Calculated properties

At the r2SCAN+rVV10 level, ordered Ge0.5Sn0.5O (Cmc21, orthorhombic) (remark: doubtful: it includes the strain energy of another functional's geometry) shows a formation energy from the elements of -1.20 eV atom⁻¹.
According to PBE+D3(BJ), GaIn3Se3S (P3m1, trigonal) (+1.2% biaxial strain parallel to (0001)) has an out-of-plane strain ε_⊥ for the (0001) orientation of -0.759 %.
At the PBE level, ordered Sc0.5Ga0.5N (C2/m, monoclinic) shows a lattice parameter a of 10.32 angstrom, a b-axis length of 3.116 angstrom, a lattice parameter c of 5.391 angstrom, a theoretical density of 5.536 g/cm^3, a mean nearest-neighbour (NN) spacing of 2.153 angstrom and a conventional unit cell angle β of 98.89 deg.
According to r²SCAN, GaAu6Sb (Pmm2, orthorhombic) has an electronic density of states near the Fermi level (within about 0.2 eV) of 0.293 states/eV per atom.
At the WC level, PdAg2H2 (I4/mmm, tetragonal) shows an electronic density of states near the Fermi level (within about 0.2 eV) of 0.181 states/eV per atom.
According to PBE, Nb4Ta2AsP5 (Cm, monoclinic) (+1% strain along the [001] axis, no transverse cell relaxation) has a ΔE vs. the undeformed cell of 1.366 meV atom⁻¹ and a uniaxial stress (tension positive) of 3.000 GPa.
According to rVV10, ScBaPI2 (P-6m2) (at 6 GPa) has a lattice parameter a of 4.211 angstrom, a lattice parameter c of 11.21 angstrom, a theoretical density of 4.508 g/cm^3, a mean nearest-neighbour (NN) spacing of 2.960 angstrom and an average distance from the Sc site to its 3 nearest neighbors of 2.431 angstrom.
According to PBE, ZrHfO4 (I-4m2) has a formation energy from the elements of -3.51 eV atom⁻¹.
According to PBE, PbSrAsI (Pmm2, orthorhombic) (at a pressure of 2 GPa) has an average volume per atom of 43.6 Å^3/atom.
At the rev-vdW-DF2 level, Si2SeCTe5 (P3m1, trigonal) (remark: doubtful: the result may have an error that comes from the set-up or the analysis) shows an average first-shell bond length around the Si site of 2.852 angstrom.
According to PET-OMat-S+D3(BJ) (machine-learned potential), GaInCu2O4 (Pnnm, orthorhombic) (+1% biaxial strain parallel to (100)) has an average volume per atom of 12.6 Å^3/atom.
At the PBE level, CaF2-type CoSi2 (-1.5% biaxial strain parallel to (110)) shows a calculated E_gap of 0.00 eV.
According to r²SCAN, NbC (P-6m2) has an average volume per atom of 11.6 Å^3/atom. Experiment gives NbC (Fm-3m) a volume of 11.16 Å³/atom (diffraction).
According to PBE, cubic perovskite ZrBaO3 (-2.25% biaxial strain parallel to (001)) (remark: without LO-TO splitting) has a highest phonon wavenumber at q = 0 (without LO–TO splitting) of 539 1/cm. As measured, unstrained ZrBaO3 (cubic perovskite, Pm-3m) has a highest zone-centre phonon of 516 cm⁻¹ (single crystal, infrared reflectivity with Kramers-Kronig analysis).
At the WC level, antifluorite Be2C shows a calculated minimum direct band gap of 4.249 eV.
At the PBE level, Ni4N (Pm-3m) shows an electronic density of states near the Fermi level (within about 0.2 eV) of 1.593 states/eV per atom, a spin polarisation near the Fermi level of -49.01 %, a largest single-site spin moment (m_max) of 0.671 μ_B and an energy difference ΔE with respect to the P-43m phase of -107.4 meV atom⁻¹.